Computed values

Within r²SCAN, Cs₂NiGeBr₆ in P3̄m1 is found to have a volume per atom of 33.4 Å3/atom.

Within r²SCAN, KTlO in C2/m is found to have a volume per atom of 23.5 Å3/atom. In experiments on it, the volume is 23.41 Å³/atom (diffraction).

Within r²SCAN, EuPtCd in Pnma is found to have a volume per atom of 23.1 Å3/atom.

Within r²SCAN, Pd₂TiBO₅ in P4/nmm is found to have a volume per atom of 10.5 Å3/atom.

Within GGA-PBE, MgCl₂ in P3̄m1 is found to have a volume per atom of 26.5 Å3/atom. In experiments on it, the volume is 22.68 Å³/atom (diffraction).

Within HSEsol, PdPt₃S₄ in Cmmm is found to have a volume per atom of 18.2 Å3/atom.

Within r2SCAN+U, PtVCl6 in R-3 is found to have a volume per atom of 21.3 Å3/atom.

Within r2SCAN+U, brownmillerite Sr₂Co₂O₅ in Pnma is found to have a volume per atom of 13.3 Å3/atom. When Sr2Co2O5 (Ima2) is measured, the volume is 13.36 Å³/atom (diffraction).

Within r2SCAN+U, NaMn₃O₆ in P2₁/m is found to have a volume per atom of 11.7 Å3/atom.

Pb2SiO4 in C2 was studied in r2SCAN+rVV10, where its volume per atom equals 17.3 Å3/atom. When Pb2SiO4 (C2) is measured, the volume is 16.01 Å³/atom (diffraction).

CuHgInI₆ in C2 was studied in r2SCAN+rVV10, where its volume per atom equals 43.5 Å3/atom.

LaIrB in P2₁3 was studied in GGA-PBE, where its volume per atom equals 18.1 Å3/atom.

Ti₂FeCoAs₂ in Immm was studied in r²SCAN, where its volume per atom equals 14.2 Å3/atom.

Within r2SCAN+rVV10, CdInGaTe₄ in I4̄ is found to have a volume per atom of 34.0 Å3/atom.

Within r²SCAN, GdGaF₆ in R3̄ is found to have a volume per atom of 15.1 Å3/atom.

Within r²SCAN, PtGeS in R3 is found to have a volume per atom of 17.1 Å3/atom.